Calculated properties

| Formula | Symmetry | Case | experiment | Method | Remark | Result |
|---|---|---|---|---|---|---|
| B2 LuAu | - | +1% (001) biaxial strain | unstrained LuAu (Pm-3m): volume = 21.35 Å³/atom (diffraction) | WC | - | average volume per atom 21.2 A^3/atom |
| Pd3Bi2O2 | R-3m | - | - | DFT (PBEsol) | - | mass density 9.755 g cm⁻³; mean nearest-neighbour (NN) spacing 2.275 angstrom; lattice constant a 5.917 angstrom; lattice parameter c 12.96 angstrom; ⟨dNN⟩ (O site, 3-fold coordination) 2.043 angstrom |
| TiSnS3Se | P3m1, no. 156 | - | - | PET-OMAD-S+D3(BJ) (machine-learned potential) | - | average volume per atom 19.8 A^3/atom |
| antifluorite dimagnesium germanide | Fm-3m, no. 225 | - | band gap = 0.55 eV (polycrystal, thermal gap, extrapolated to 0 K) | GW (G0W0 from PBE) | - | calculated energy gap 0.55 eV |
| BaLa3Sb3S | P-6m2, no. 187 | P = 3 GPa | - | DFT (PBE) | - | average volume per atom 37.5 A^3/atom |
| Mn2Fe2Co intermetallic | Cm, no. 8 | +3.6% (001) biaxial strain | - | DFT (PBEsol) | doubtful | lattice constant a 8.358 angstrom; b-axis lattice constant 2.502 angstrom; lattice parameter c 5.978 angstrom; mass density 8.753 g cm⁻³; mean nearest-neighbour (NN) spacing 2.417 angstrom; minimum first-shell distance around Fe 2.418 angstrom |
| V2SeTe3 | P3m1 | - | - | DFT-LDA | doubtful: it includes the strain energy of another functional's geometry | formation energy per atom -0.37 eV atom⁻¹ |
| WSeTe | P-6m2, no. 187 | - | - | PBE+D3(BJ) | - | bulk modulus B 54 GPa |
| tantalum manganese aluminum arsenide TaMn6Al3As3 | P-6m2, no. 187 | - | - | DFT (PBEsol) | - | electronic density of states near the Fermi level (within about 0.4 eV) 0.677 states/eV per atom; electron spin polarization in an energy window around EF 6.52 %; maximum site-projected spin moment 1.950 μB |
| zinc-blende BP | F-43m | - | Knoop hardness = 32 GPa, Debye temperature = 1025 K (zincblende) | MACE-MPA-0 (machine-learned potential) | - | theoretical Vickers hardness (Hv, empirical model) 14.31 GPa; longitudinal wave velocity of the polycrystalline aggregate 9.607 km s⁻¹; S-wave velocity of the polycrystalline material 5.631 km s⁻¹; θD from elastic constants 820.9 K |
| magnesium mercury zinc telluride MgHgZnTe3 | Cm, no. 8 | in the CdHgZnTe3 lattice | - | r2SCAN meta-GGA | - | effective mass of electrons 0.11 mₑ |
| LiBi | P4/mmm | - | - | DFT (PBEsol) | - | frequency of the lowest Γ-point optical mode (negative values denote imaginary frequencies) 189.2 cm^-1 |
| sodium molybdenum tungsten oxide Na4MoWO8 | F-43m, no. 216 | - | - | r2SCAN meta-GGA | - | hole effective mass (harmonic mean over directions) 6.932 mₑ |
| sodium lithium niobium oxide NaLiNb2O6 | R3, no. 146 | - | - | DFT (PBE) | - | mass density 4.390 g cm⁻³; mean nearest-neighbour (NN) spacing 1.960 angstrom; lattice constant a 5.398 angstrom; lattice parameter c 14.02 angstrom; ⟨dNN⟩ (Na site, 12-fold coordination) 2.807 angstrom |
| cadmium gallium oxide Cd2Ga2O5 | P-3m1, no. 164 | P = 4 GPa | - | PBE0@PBE | - | calculated smallest direct gap 2.880 eV |
| Fe2Co3Ni3 intermetallic | P-4m2, no. 115 | - | - | RPBE | - | formation energy per atom -0.06 eV atom⁻¹ |